Simulation summary

Task: estimate the DFT (r2SCAN) result for cubic ordered Ba0.25Ca0.75O (space group Pm-3m).
Answer: volume 16 Å³ per atom

Task: estimate the MS-PBEl result for hexagonal Ga3RhZr3Ge2 (space group P-62m) (remark: doubtful: it includes the strain energy of another functional's geometry).
Answer: energy of formation -0.7 eV per atom

Task: estimate the PET-OMAD-S (machine-learned potential) result for orthorhombic Ga2InAs3 (space group Imm2).
Answer: elastic Debye temperature 270.3 K

Task: estimate the HSE06+D3 result for tetragonal ZrCl4 (space group I-42m) (P = 8 GPa).
Answer: lattice constant a 4.858 Å, lattice constant c 9.746 Å, density 3.365 g/cm³, mean distance to the nearest neighbour 2.288 Å, shortest distance from Cl to its first shell of neighbours 2.288 Å and longest distance from Cl to its first shell of neighbours 2.288 Å
In the lab, ZrCl4 (monoclinic, P2/c) at ambient pressure shows a density of 2.803 g/cm³ (288 K).

Q: What does r2SCAN+SOC give for orthorhombic Al3Li (space group Cmmm) (at the lattice parameters of ZnAl3)?
A: The calculated band gap is 0.0 eV.

Q: What does hybrid DFT (HSE06) give for triclinic ordered ZnSn0.75Ge0.25N2 (space group P1) (P = 15 GPa)?
A: The lowest optical phonon at the zone centre (negative if imaginary) is 101.8 cm⁻¹.

Q: What does optB86b-vdW give for rock-salt SnSb (space group Fm-3m)?
A: The volume is 29 Å³ per atom.
When it is measured, the volume is 28.79 Å³/atom (diffraction).

Task: estimate the r2SCAN+SOC result for BaVN3 (space group Cmcm) (at 4 GPa).
Answer: density of states within about 0.2 eV of the Fermi level 0.149 states/eV per atom

Q: What does DFT (r2SCAN) give for trigonal PdNiMnSe6 (space group P312) (remark: not the ground state)?
A: The net moment is 0.3 μB per atom.

Q: What does DFT (r2SCAN) give for tetragonal ZnGeP2 (space group P-4m2) (+3% (001) biaxial strain, out-of-plane dimension fixed)?
A: The energy relative to the unstrained cell is 20.05 meV/atom and the mean in-plane stress, positive in tension is 5.101 GPa.

Q: What does HISS give for hexagonal BiAgSr (space group P6_3mc) (at the lattice parameters of CaAgBi)?
A: The calculated smallest direct gap is 0.601 eV.

Q: What does DFT-LDA give for rhombohedral Al6GaN4As3 (space group R3m)?
A: The energy of formation is -0.6 eV per atom.

Q: What does DFT-LDA give for trigonal MoHfS3Te (space group P3m1) (+0.8% (0001) biaxial strain)?
A: The volume is 20 Å³ per atom.

Task: estimate the GW (G0W0 from r2SCAN) result for trigonal ordered Mg0.25Cd0.75S (space group P3m1).
Answer: calculated smallest direct gap 2.735 eV

Task: estimate the rev-vdW-DF2 result for orthorhombic K2GeAs2 (space group Ibam) (remark: doubtful: it includes the strain energy of another functional's geometry).
Answer: energy of formation -0.4 eV per atom

Q: What does r2SCAN+D3(BJ)-ATM give for monoclinic ordered ScOI0.5Br0.5 (space group C2/m)?
A: The mean electron mass is 2.14 electron masses.

Task: estimate the DFT (PBEsol) result for tetragonal Fe2ZrSi2 (space group I4/mmm) (at the lattice parameters of GdFe2Si2).
Answer: mean distance to the nearest neighbour 2.420 Å and mean distance from the Zr site to its 18 nearest neighbours 3.110 Å

Task: estimate the MS0 result for tetragonal SrSiN2 (space group I-42d).
Answer: hole mass (harmonic mean over directions) 1.263 m_e

Task: estimate the DFT (r2SCAN) result for monoclinic ordered MgS0.25Se0.25Te0.5 (space group Cm).
Answer: energy of formation -1.3 eV per atom

Q: What does DFT (PBEsol) give for cubic FeSi (space group Pm-3m)?
A: The bulk modulus is 260 GPa.
Experiment gives it a bulk modulus of 225 GPa (powder, experimental equation of state to 67 GPa).

Task: estimate the DFT (r2SCAN) result for tetragonal BaO2 (uniaxial strain ∥ [001]: -0.75%).
Answer: volume 17 Å³ per atom
Experimentally, unstrained BaO2 (I4/mmm) has a volume of 16.52 Å³/atom (diffraction).

Task: estimate the hybrid DFT (HSE06) result for tetragonal Au5LaF8 (space group I-4m2) (at the lattice parameters of LaAg5F8) (remark: without LO-TO splitting).
Answer: top optical phonon 417 cm⁻¹

Task: estimate the hybrid DFT (HSE06) result for orthorhombic Li2SiSSe2 (space group Cmc2_1).
Answer: volume 22 Å³ per atom

Task: estimate the hybrid DFT (HSE06) result for cubic ordered Ba0.5Sr0.25Ca0.25 (space group F-43m).
Answer: bulk modulus 11 GPa

Task: estimate the r2SCAN+rVV10 result for L12 Ni3Mn (space group Pm-3m) (uniaxial strain ∥ [001]: +2%).
Answer: density of states within about 0.2 eV of the Fermi level 0.490 states/eV per atom, mean Fermi velocity 4.631 10⁵ m/s, spin polarisation near the Fermi level -27.47 %, largest spin moment on one atom 3.609 μB, energy relative to the unstrained cell 2.330 meV/atom and uniaxial stress, positive in tension 3.510 GPa
In the lab, unstrained Ni3Mn (Pm-3m) shows an ordered moment of 3.18 μB (for Mn, ordered alloy, average Mn moment).

Q: What does hybrid DFT (HSE06) give for tetragonal InNaF2Cl2 (space group P4/mmm)?
A: The density is 2.946 g/cm³, the mean distance to the nearest neighbour is 2.417 Å, the lattice constant a is 4.145 Å, the lattice constant c is 8.094 Å and the mean distance from the Na site to its 8 nearest neighbours is 3.323 Å.

Task: estimate the PET-OMat-S (machine-learned potential) result for tetragonal PdCoY2C (space group P4/mmm).
Answer: shear modulus (Hill average) 50.85 GPa, Young's modulus (Hill average) 132.5 GPa, elastic constant C11 203.0 GPa, elastic constant C12 53.25 GPa, elastic constant C13 46.92 GPa and elastic constant C33 325.9 GPa

Q: What does vdW-DF3-opt2 give for orthorhombic SiC (space group I2_12_12_1) (-1% (001) biaxial strain)?
A: The energy relative to the unstrained cell is 2.224 meV/atom and the mean in-plane stress, positive in tension is -3.097 GPa.

Q: What does hybrid DFT (HSE06) give for ilmenite-type MnNiO3 (space group R-3) (-1% biaxial strain in the (0001) plane)?
A: The lowest optical phonon at the zone centre (negative if imaginary) is 196.7 cm⁻¹.

Q: What does HSE06+BSE give for rock-salt CaO (space group Fm-3m)?
A: The refractive index at 589 nm with excitons is 1.961.
Measurements on it find a refractive index of 1.837 (single crystal, at 589 nm, 298 K).

Q: What does PET-MAD-S 1.6 (machine-learned potential) give for tetragonal CuAgPtHf (space group I-4m2)?
A: The lowest optical phonon at the zone centre (negative if imaginary) is 108.6 cm⁻¹.

Task: estimate the DFT (PBEsol) result for hexagonal AlHf2O (space group P6_3/mmc).
Answer: elastic constant C33 236.4 GPa, elastic constant C44 103.5 GPa, Poisson's ratio (Hill average) 0.265, longitudinal speed of sound in a polycrystal 5.045 km/s, transverse speed of sound in a polycrystal 2.852 km/s and elastic Debye temperature 381.6 K